First-principles data

hexagonal cadmium telluride(11-20) surface (P63mc) (9.2 Å film) was studied in PBEsol, where its ionization potential (IP) equals 5.41 eV. Measurements on CdTe (F-43m) find an ionisation energy of 5.7 eV.
Fluorine substituting for oxygen (FO) in rutile (titanium dioxide) (1 in 16) was studied in SevenNet-0 (machine-learned potential), where its substitution energy equals -0.76 eV.
Bi substituting for Pb in Rb2PbCl6 (Fm-3m) (1 in 4) was studied in PBEsol (remark: doubtful: the moment doesn't fit the electron count, so bands are partly filled on this k-mesh), where its total magnetization of the cell equals 0.750 μ_B and its largest atomic spin magnetic moment equals 0.110 μ_B.
Within PBE+D3(BJ), an ultrathin sheet of trigonal WSSe (P-3m1) (2 layers) is found to have an energy of cleavage of 0.62 J/m2.
Within PBE, orthorhombic Fe2CoNi (Cmcm) is found to have a lattice constant a of 5.388 Å, a unit-cell edge length b of 8.342 Å, a lattice parameter c of 4.117 Å, a mass density of 8.232 g/cm3, a mean nearest-neighbour distance of 2.429 Å and a minimum atomic pair distance r_min of 2.422 Å.
tetragonal diiron arsenide(100) surface (9.2 Å film) was studied in PBEsol (remark: doubtful: it includes the strain energy of another functional's geometry), where its γ_surf equals 1.75 J/m2.
rhombohedral Hg2SeTe(11-20) surface (R3m) (4.5 Å film) was studied in PBE+D3, where its ionization potential (IP) equals 5.10 eV.
trigonal B4N3P(11-20) surface (P3m1) (6.7 Å film) was studied in LDA, where its electron affinity χ equals 3.98 eV.
Within RPBE, tetragonal HfVNiSi2(100) surface (I-4m2) (7.5 Å film) is found to have an average DOS within approximately ±0.2 eV of the Fermi level of 0.899 states/eV per atom.
monoclinic Al2In2PAs3 (Pm) was studied in r2SCAN, where its calculated energy gap equals 1.42 eV.
Within HSE06@PBE, scheelite-type zirconium germanate is found to have a calculated Eg^dir of 6.130 eV.
orthorhombic WCrGe2Si2 (Amm2) was studied in PBE, where its average DOS within approximately ±0.4 eV of the Fermi level equals 0.246 states/eV per atom.
Within LDA, wurtzite ZnO (P63mc) is found to have a volume per atom of 11.5 Å³ per atom. Experiment gives it a volume of 11.90 Å³/atom (298 K, diffraction).
Within LDA, rhombohedral Be2Cd2HgTe5(11-20) surface (R3m) (4.3 Å film) is found to have an electron affinity χ of 3.52 eV.
Within GFN1-xTB (tight binding), monoclinic InAlGa2P4 (Cm) is found to have a volume per atom of 22.9 Å³ per atom.
Within PBE+D3(BJ), an ultrathin sheet of Mg4CaZnCl12 (remark: doubtful: it includes the strain energy of another functional's geometry) is found to have a mixing energy relative to isostructural Mg2CaCl6 and Mg2ZnCl6 sheets of 4.669 meV/atom.
Within PBEsol, trigonal GaAlAs2(11-20) surface (P3m1) (4.0 Å film) is found to have an electron affinity χ of 3.79 eV.
Within PBE, an ultrathin sheet of Ge6As5P is found to have a formation energy from the elements of -0.04 eV per atom.
Within revPBE, tetragonal Co2ZrSi2(100) surface (I4/mmm) (5.6 Å film) (remark: doubtful: it includes the strain energy of another functional's geometry) is found to have a γ_surf of 2.41 J/m2.
Within HSE06, a (001) slab of potassium iodide (about 10 Å thick, with Na for the outermost K) is found to have an electron affinity χ of 2.34 eV.
hexagonal cobalt aluminide(10-10) surface (P63/mmc) (9.3 Å film) was studied in PBEsol (remark: doubtful: the cells may differ in a second way, such as a distortion that only some of them made, so their differences needn't come from the stated change), where its γ_surf equals 1.25 J/m2.
A neutral Cd interstitial in wurtzite CdS (P63mc) (36-atom cell) was studied in mBJ, where its largest atomic spin magnetic moment equals 0.000 μ_B.
The (10-10) surface of HfOs2 (P63/mmc) (4.5 Å film) was studied in PET-OMat-S (machine-learned potential), where its γ_surf equals 2.68 J/m2.
Within PBEsol, antimony substituting for arsenic (SbAs) (site 3 of 4) in monoclinic Ga5PAs4 (Cm) (1 in 12) is found to have a substitution energy of 0.63 eV.